{"compound": "RbCs4Br5", "space_group": "R-3m", "method": "HSEsol", "V/N [A^3/atom]": 45}
{"compound": "Cu2Eu3P2N", "space_group": "R-3m", "method": "GGA-PBE", "heat of formation [eV per atom]": -0.9}
{"compound": "UBaRa2O6", "space_group": "P1", "method": "r²SCAN", "V/N [A^3/atom]": 21}
{"compound": "MnLiSb", "space_group": "P4_222", "method": "r²SCAN+rVV10", "heat of formation [eV per atom]": -0.4}
{"compound": "LuRbSe2", "space_group": "R-3m", "experimental value": "volume 29.06 Å³/atom (153 K, diffraction)", "method": "r²SCAN+rVV10", "V/N [A^3/atom]": 29}
{"compound": "Co5F14", "space_group": "P-1", "method": "r²SCAN+U", "calculated lowest direct bandgap [eV]": 1.14}
{"compound": "OsFeMn6Ge", "space_group": "Pmn2_1", "method": "r²SCAN", "theoretical density [g/cm3]": 8.81, "E_coh [eV per atom]": 4.07, "N(EF) [per eV per atom]": 0.51}
{"compound": "Bi2AlS4I", "space_group": "C2/m", "method": "optB86b-vdW", "theoretical density [g/cm3]": 5.70, "E_compound − E_competing phases [meV per atom]": 31}
{"compound": "Be5Ni4P", "space_group": "R-3m", "method": "r²SCAN", "theoretical density [g/cm3]": 5.74, "E_compound − E_competing phases [meV per atom]": 97, "E_coh [eV per atom]": 4.44, "N(EF) [per eV per atom]": 0.40}
{"compound": "Ag2TiF7", "space_group": "P21", "method": "r²SCAN+U", "largest atom-resolved magnetic moment [μB]": 0.40, "saturation magnetization [T]": 0.00, "energetic preference for ferromagnetism over the lowest-lying alternative ordering [meV per magnetic atom]": -46.2}
{"compound": "MgKSb", "space_group": "P4/nmm", "method": "r²SCAN+rVV10", "theoretical density [g/cm3]": 3.27, "E_compound − E_competing phases [meV per atom]": -128, "E_coh [eV per atom]": 2.59}
{"compound": "CsNa(OH)2·4H2O", "space_group": "P4mm", "method": "r²SCAN+rVV10", "theoretical density [g/cm3]": 2.63, "E_compound − E_competing phases [meV per atom]": 25, "E_coh [eV per atom]": 3.58}
{"compound": "CrInCs2Cl6", "space_group": "Fm-3m", "system": "element: Cr", "method": "r²SCAN+U+V (U and V by linear response)", "largest atomic magnetic moment from r²SCAN+U+V [μB]": 3.00}
{"compound": "ZrMgS2", "space_group": "P6_3/mmc", "method": "r²SCAN", "first-step mass loss due to S release [%]": 17.8}
{"compound": "ZnZrB2O6", "space_group": "R-3", "method": "r²SCAN", "heat of formation [eV per atom]": -2.7}
{"compound": "IrMn2P2", "space_group": "P4_2/nmc", "method": "r²SCAN", "V/N [A^3/atom]": 15}